DFT results

[r2SCAN+rVV10] VTe4 (P4/mcc): bulk modulus = 36 GPa
[optB86b-vdW] Al2Te2S (Pmmn): density = 3.91 g/cm³, energy above competing phases = 36 meV/atom
[r2SCAN+rVV10] AgCd2InS4 (Pmn21): density = 4.84 g/cm³, energy above competing phases = 4 meV/atom, cohesive energy = 3.27 eV/atom
[r2SCAN+U] Ba7U7O24 (P1), neutral O-site vacancy (V_O), O-rich: formation energy = 4.66 eV
[r2SCAN] MgSb2O6 (P42/mnm): bulk modulus = 187 GPa
[r2SCAN+rVV10] Y4BeBr5 (C2/m): elongation of the equilibrium shape = 2.32, flatness of the equilibrium shape = 1.273, share of the equilibrium shape on its main form of face = 45 %, mean surface energy of the equilibrium shape = 0.38 J/m², formation energy of a 5 nm particle = -1.385 eV per atom, sphericity of the equilibrium shape = 0.77
[r2SCAN+rVV10] Pb4Sn11MoTe16(012) surface (I4/mmm): surface energy = 0.38 J/m²
[r2SCANh] Ca7Ag16BiSe16 (P-3m1): theoretical band gap = 0.00 eV
[r2SCAN] Ca3Au4Ga4 (Immm): magnetic moment = 0.00 μB per atom
[r2SCAN+rVV10] InSbS2 (R-3m): magnetic moment = 0.00 μB per atom
[r2SCANh] KTaO3 (Pm-3m): formation energy = -2.93 eV per atom; vs measured: formation enthalpy = -1408 kJ/mol (perovskite, powder, calorimetry)
[r2SCAN+rVV10] Cd2SnSiAs4(121) surface (I-4): surface energy = 0.82 J/m²
[HSE06] Rh7WSe36Cl24 (P1): theoretical band gap = 1.57 eV
[r2SCAN] Ti8O9 (C2/m), no spin: formation energy = -2.76 eV per atom
[r2SCAN] Ba2HfTiO6 (Fm-3m), neutral Hf vacancy: change of the net moment by a vacancy = 2 μB
[r2SCAN+rVV10] Sc6In2N (Fm-3m): volume = 20.1 Å³ per atom
[r2SCAN+rVV10] antiperovskite Sc3AlC (Pm-3m): shear modulus = 92 GPa, Young's modulus = 215 GPa
[r2SCAN+U] Mn7F16 (R-3): formation energy = -2.86 eV per atom
[r2SCAN] AlTi2V2N3(10-12) surface (P63/mmc): surface energy = 1.97 J/m²
[an estimate of Ce³⁺'s light (PBEsol ΔSCF and a learned potential's force constants, scaled to measurement)] Ba5Sc6O14 (Cmc21), site: Ba2: estimated energy of Ce³⁺'s 5d-4f emission = 2.76 eV
[r2SCAN] CoIn8(10-10) surface (P-62m): work function = 4.11 eV
[r2SCAN] Mn8Ni9Al18Bi (C2/m) (remark: the magnetic order is undecided): magnetic moment = 0.69 μB per atom
[the study of adsorption in HSE06+D4 (starting from r2SCAN's structures)] Zr5Ge2Sb2(100) surface (Cmce): adsorption energy of H by HSE06+D4 = -0.86 eV, adsorption energy of OH by HSE06+D4 = -1.85 eV, adsorption energy of H less that of OH by HSE06+D4 = 0.99 eV
[r2SCAN+rVV10] Hf3AlN (Cmcm), (010) surface: work function = 4.81 eV